formula  symmetry  system  functional  remark  result  experiment
alpha-PbO  P4/nmm  -  optB88-vdW  -  calculated energy band gap 1.41 eV  band gap = 1.9 eV (tetragonal alpha-PbO, optical measurement)
MoCaO2S  P4/mmm  -  MACE-MPA-0 (machine-learned potential)  without LO-TO splitting  highest-frequency Γ mode without LO–TO splitting 443 cm⁻¹  -
RuZrGe2Si2  C2  ε_[010] = -3%, uniaxial  DFT-PBEsol  -  lattice constant a 4.845 angstrom; length of lattice vector b 8.118 angstrom; c-axis length 5.137 angstrom; calculated density 7.316 g/cc; mean nearest-neighbour distance 2.649 angstrom; minimum first-shell distance around Zr 2.657 angstrom  -
SnCuAg2  P-6m2  pressurized to 4 GPa  DFT (LDA)  -  average volume per atom 16.5 Å3/atom  -
TiTa2C3  P-3m1  ε_[0001] = +1.5%, uniaxial  PET-OMAD-S (machine-learned potential)  -  average volume per atom 10.7 Å3/atom  -
BaSrZr2O6  Pmm2  -1.5% uniaxial strain along [001]  DFT-PBEsol  -  mean transverse normal strain 0.321 %  -
TlIn3Sb4  P3m1  -  DFT-PBEsol  -  calculated density 6.120 g/cc; mean nearest-neighbour distance 2.832 angstrom; lattice constant a 4.621 angstrom; c-axis length 15.20 angstrom; mean Sb-site bond distance (CN = 4) 2.837 angstrom  -
Co3CrNdC  P6/mmm  -  DFT-PBE  -  formation energy from the elements -0.04 eV/atom  -
GeF2  Pnma  -  PBE0@PBE  -  calculated minimum direct band gap 6.187 eV  -
ordered ZnS0.25Se0.75  Pm  -  PBE+D3(BJ)  doubtful: it includes the strain energy of another functional's geometry  total energy with respect to the Cm configuration with 42% unlike-atom pairs 2.057 meV/atom  -
Mn2Ru2O7  Fd-3m  -  PBE+U  -  max. atomic spin moment ms 4.550 Bohr magnetons  -
Sn2InAg5  Pmm2  biaxial ε∥ = +2.4%, (010) plane  PET-OMAD-S (machine-learned potential)  -  average volume per atom 19.5 Å3/atom  -
CsCl-type CsAu  Pm-3m  at 4 GPa  DFT (LDA)  -  me* 0.18 m₀  -
Bi3InGa2  P-3m1  -  DFT-PBEsol  -  lattice constant a 5.378 angstrom; c-axis length 6.268 angstrom; calculated density 9.319 g/cc; mean nearest-neighbour distance 3.129 angstrom  -
Ta2Re2S7Se  P3m1  -  DFT (LDA)  -  net magnetic moment μ 0.00 μB/atom  -
ordered Hf0.25Zr0.75O2  P-4m2  +2.25% biaxial strain parallel to (100), zero out-of-plane strain  DFT-PBE  -  ΔE vs. the undeformed cell 10.87 meV/atom; ⟨σ∥⟩ (tension positive) 6.711 GPa  -
FeMnBa2O6  P4/mmm  -  SevenNet-0 (machine-learned potential)  -  compression modulus 125 GPa  -
CdZn3S4  Amm2  -  MACE-MPA-0 (machine-learned potential)  -  formation energy from the elements -0.75 eV/atom  -
CrMg6LiO8  P4/mmm  -  DFT-r2SCAN  -  net magnetic moment μ 0.19 μB/atom  -
NbBi  I41md  -  LAK  -  average volume per atom 24.4 Å3/atom  -
ordered WSe1.25Te0.75  P3m1  -  optB86b-vdW  -  harmonic mean of the directional hole effective masses 1.152 m₀  -
B2 RuAl  -  -  DFT-PBEsol  -  electronic density of states near the Fermi level (within about 0.2 eV) 0.773 states/eV per atom; Fermi velocity averaged over the Fermi surface 5.696 10⁵ m/s  -
SnGe2  P3m1  -  GFN1-xTB (tight binding)  -  compression modulus 65 GPa  -
SnSi5C6  Cm  ε_[001] = +0.75%, uniaxial  DFT-PBE  -  largest C–ligand distance in the first coordination shell 2.156 angstrom; mean transverse normal strain -0.071 %  -
B4 MgO  -  under uniaxial strain of +2.4% in the [0001] direction, other dimensions fixed  DFT-PBEsol  -  ΔE vs. the undeformed cell 2.431 meV/atom; uniaxial stress (+ tensile, − compressive) 2.844 GPa  -
ZrSi2N4  Cc  -  HSE06@PBE  -  calculated energy band gap 3.07 eV  -
Mg4SSe2Te  Cm  -  PET-OMAD-S (machine-learned potential)  -  formation energy from the elements -1.15 eV/atom  -
BaSrH4  P4/mmm  -  DFT (LDA)  -  calculated energy band gap 0.25 eV  -
SnCdSe2  P4mm  -  rev-vdW-DF2  -  average volume per atom 27.2 Å3/atom  -
GeSi2N4  Pm  -3% uniaxial strain along [001]  DFT (LDA)  -  calculated energy band gap 3.46 eV  -
BiCrO3  R32  -  DFT-PBEsol  -  net magnetic moment μ 0.60 μB/atom  BiCrO3 (C2/c): saturation moment per atom = 0.01 μB (in a saturating field, approximate weak net moment of antiferromagnet, below 120 K)
TlAl2  P-3m1  -  DFT-PBEsol  -  calculated energy band gap 0.00 eV  -